{"compound": "PdTcAs6", "space_group": "Pn-3, no. 201", "method": "r2SCAN, at 300 K with vibrations", "mean atomic volume at T = 300 K (r²SCAN, lattice vibrations included) [Å^3/atom]": 20.06}
{"compound": "Heusler InMnCu2", "method": "r2SCAN, at 300 K with vibrations", "mean atomic volume at T = 300 K (r²SCAN, lattice vibrations included) [Å^3/atom]": 14.95, "measured": "volume 14.80 Å³/atom (diffraction)"}
{"compound": "alpha-Ge3N4", "method": "r2SCAN, at 300 K with vibrations", "mean atomic volume at T = 300 K (r²SCAN, lattice vibrations included) [Å^3/atom]": 12.48}
{"compound": "PdTl", "space_group": "P63/mmc", "method": "r2SCAN, at 300 K with vibrations", "mean atomic volume at T = 300 K (r²SCAN, lattice vibrations included) [Å^3/atom]": 21.97}
{"compound": "MoS2", "space_group": "P63/mmc, no. 194", "method": "r2SCAN+rVV10, at 300 K with vibrations", "mean atomic volume at T = 300 K (r²SCAN, lattice vibrations included) [Å^3/atom]": 18.22, "measured": "volume 17.86 Å³/atom (diffraction)"}
{"compound": "spinel Al2CdS4", "method": "r2SCAN, at 300 K with vibrations", "mean atomic volume at T = 300 K (r²SCAN, lattice vibrations included) [Å^3/atom]": 19.71, "measured": "Al2CdS4 (I-4): volume 22.82 Å³/atom (diffraction)"}
{"compound": "Ta7GdO19", "space_group": "P-6c2, no. 188", "method": "r2SCAN, at 300 K with vibrations", "mean atomic volume at T = 300 K (r²SCAN, lattice vibrations included) [Å^3/atom]": 12.47}
{"compound": "elpasolite-type FeLiK2F6", "method": "r2SCAN, at 300 K with vibrations", "mean atomic volume at T = 300 K (r²SCAN, lattice vibrations included) [Å^3/atom]": 13.15}
{"compound": "SbICl2", "space_group": "Pnma", "method": "r2SCAN+rVV10, at 300 K with vibrations", "mean atomic volume at T = 300 K (r²SCAN, lattice vibrations included) [Å^3/atom]": 34.53}
{"compound": "MgP2N4", "space_group": "R-3, no. 148", "method": "r2SCAN, at 300 K with vibrations", "mean atomic volume at T = 300 K (r²SCAN, lattice vibrations included) [Å^3/atom]": 10.86}
{"compound": "Sn7Pt2Bi2Tm9SmGe2SiO42", "space_group": "C2/m, no. 12", "method": "r2SCAN, at 300 K with vibrations", "mean atomic volume at T = 300 K (r²SCAN, lattice vibrations included) [Å^3/atom]": 12.19}
{"compound": "AlN", "space_group": "F-43m, no. 216", "method": "r2SCAN, at 300 K with vibrations", "mean atomic volume at T = 300 K (r²SCAN, lattice vibrations included) [Å^3/atom]": 10.53, "measured": "AlN (P63mc): volume 10.43 Å³/atom (diffraction)"}